Computed values

When HfW2N3 (P2/m) (at 10 GPa) is calculated with GGA-PBEsol, the electronic DOS in a window of about ±0.4 eV centered on the Fermi energy is 0.500 states/eV per atom. We ran MACE-MPA-0 (machine-learned potential) on SnCSi2O8 (Pmmm, no. 47) and found that its ΔHf is -1.43 eV atom⁻¹. We ran HSE06@PBE on KCdF3 (Pm-3m, no. 221) (using the KZnF3 cell parameters) and found that its calculated min. direct gap is 8.361 eV. When Bi2RuFeO6 (R3) (+3% uniaxial strain along [0001]) is calculated with GGA-PBE, the electronic DOS in a window of about ±0.2 eV centered on the Fermi energy is 0.670 states/eV per atom, the spin polarization near the Fermi level is 44.39 %, the largest on-site spin moment is 3.486 Bohr magnetons, the elastic strain energy is 1.958 meV/atom and the uniaxial tensile stress (negative in compression) is 1.892 GPa. When SrCuFeF6 (P-31c, no. 163) is calculated with r2SCAN meta-GGA, the magnetic moment is 0.56 μB/atom. When Li2CoGeO4 (P2/m, no. 10) (uniaxial [010] strain of -1%) is calculated with rigid-ion Morse (force field), the elastic strain energy is 0.848 meV/atom and the uniaxial tensile stress (negative in compression) is -3.077 GPa. We ran GGA-PBE on rutile FeF2 (P42/mnm) and found that its V/N is 12.5 Å3/atom. In the lab, it shows a volume of 12.16 Å³/atom (diffraction). When TiPd4AlI2 (Imm2) (+2.4% biaxial strain in the (001) plane) is calculated with PBE+D3(BJ), the electronic DOS in a window of about ±0.2 eV centered on the Fermi energy is 0.643 states/eV per atom, the elastic strain energy is 5.215 meV/atom and the average in-plane stress (tensile positive) is 1.824 GPa. We ran DFT-LDA on TaVSe5 (I4mm, no. 107) (at 4.5 GPa) and found that its electronic DOS in a window of about ±0.2 eV centered on the Fermi energy is 0.631 states/eV per atom and its largest on-site spin moment is 0.000 Bohr magnetons. When KAlTe2 (I4/mcm, no. 140) ((001) biaxial strain, ε = +1%) is calculated with BLYP+D3, the V/N is 34.3 Å3/atom. When NbTi3C4 (Pmmm) (+2.4% biaxial strain in the (001) plane) is calculated with GGA-PBEsol, the V/N is 10.6 Å3/atom. When Zn3S2Se (I-4m2, no. 119) ((001) biaxial strain, ε = -1.5%) is calculated with GGA-PBEsol, the electron effective mass is 0.14 m0. When 4H-SiC (P63mc, no. 186) ((0001) biaxial strain, ε = +3%) is calculated with HSE06@PBE, the calculated min. direct gap is 4.236 eV. In the lab, unstrained SiC (cubic, F-43m) shows a smallest direct gap of 6.0 eV (300 K). We ran MACE-MPA-0 (machine-learned potential) on HfZr2Ge2O10 (R-3m) (remark: without LO-TO splitting) and found that its maximum zone-center phonon frequency (no LO-TO splitting) is 595 1/cm. When RuCuAl (F-43m, no. 216) is calculated with PET-MAD-S 1.6 (machine-learned potential), the isotropic aggregate VP is 4.755 km s⁻¹, the polycrystalline shear wave velocity is 0.945 km s⁻¹ and the Debye temperature from elastic wave velocities is 130.9 K. We ran HSE06@PBE on LiSbSe2 (R-3m, no. 166) and found that its calculated electronic band gap is 0.94 eV.